Computed values

Task: estimate the r2SCAN+rVV10 result for C7H5N (space group Pc, #7).
Answer: mean atomic volume 10.1 Å³ per atom
As measured, it has a volume of 10.72 Å³/atom (135 K, diffraction).